{"compound": "monoclinic LaBr2I", "space_group": "P21/m", "method": "HSE06", "mean bond length at the Br site for 3-fold coordination [Å]": 3.131}
{"compound": "tetragonal Pt4CuAuIn2", "space_group": "P4/mmm", "system": "1:1 superlattice", "method": "SevenNet-l3i5 (machine-learned potential)", "heat of formation [eV/atom]": -0.36}
{"compound": "Cs2CaMgSb2", "space_group": "P-4m2", "method": "LDA", "remark": "doubtful: it includes the strain energy of another functional's geometry", "heat of formation [eV/atom]": -0.76}
{"compound": "tetragonal SrPtSnSiGe", "space_group": "P4mm", "system": "1:1 superlattice", "method": "PBEsol", "Debye temperature ΘD from the average sound velocity [K]": 260.4}
{"compound": "Sn4SSe3", "space_group": "Pm", "method": "GW (G₀W₀@PBEsol)", "calculated E_gap [eV]": 0.84, "measured": "Sn4SSe3 (alloy, Pnma): band gap = 0.99 eV (77 K)"}
{"compound": "Hf3N", "space_group": "R-3c", "method": "WC", "electronic density of states near the Fermi level (within about 0.4 eV) [states/eV per atom]": 0.665}
{"compound": "hexagonal Ir2GaSn", "space_group": "P-6m2", "method": "r2SCAN", "heat of formation [eV/atom]": -0.24}
{"compound": "monoclinic Cd3Zn3S2Te4", "space_group": "Pm", "method": "Stillinger-Weber (force field)", "atomic volume [Å³ per atom]": 27.9}
{"compound": "TaNbCo8Cu2", "space_group": "P-4m2", "system": "1 + 1 superlattice", "method": "WC", "net magnetization [μ_B/atom]": 0.39}
{"compound": "Zr4RuRh3", "space_group": "Amm2", "method": "r2SCAN+D3(BJ)", "calculated E_gap [eV]": 0.00}
{"compound": "orthorhombic W2CoIr", "space_group": "Pmma", "system": "1:1 superlattice", "method": "LDA", "remark": "doubtful: it includes the strain energy of another functional's geometry", "heat of formation [eV/atom]": -0.13}
{"compound": "BaSrO2", "space_group": "P-6m2", "system": "3 + 3 superlattice", "method": "B1WC", "calculated E_gap [eV]": 3.86}
{"compound": "GaAlSeS", "system": "free-standing 2D crystal, parallel bilayer, Se-on-Se stacking", "method": "r2SCAN+D3(BJ)", "calculated smallest direct gap [eV]": 2.507}
{"compound": "monoclinic MgPb2SnS4", "space_group": "C2/m", "method": "MACE-MPA-0 (machine-learned potential)", "atomic volume [Å³ per atom]": 24.3}
{"compound": "Po2Bi2S", "system": "sheet, two layers, parallel, Po over Bi", "method": "PBEsol+D3", "CBM depth below vacuum [eV]": 4.45}
{"compound": "rhombohedral CrMoO4", "space_group": "R3m", "system": "1:1 superlattice", "method": "LAK", "remark": "doubtful: it includes the strain energy of another functional's geometry", "heat of formation [eV/atom]": -1.78}